## InAgHf2 (P4mm)
DFT (PBEsol) results
density of states N(E) averaged over approximately EF ± 0.2 eV: 0.630 states/eV per atom
mean magnitude of the group velocity on the Fermi surface: 3.761 10⁵ m/s

## β-InSe, (0001) in-plane biaxial strain of -1.5%
PBE+D3(BJ) results
directional harmonic mean hole mass ⟨1/mh*⟩⁻¹: 0.179 mₑ
total energy per atom referenced to zero strain: 3.277 meV/atom
mean in-plane normal stress in the tension-positive convention: -1.201 GPa
lab value: unstrained InSe (gamma-rhombohedral, R3m): hole mass 0.17 m_e (along c, quoted measured value from earlier work)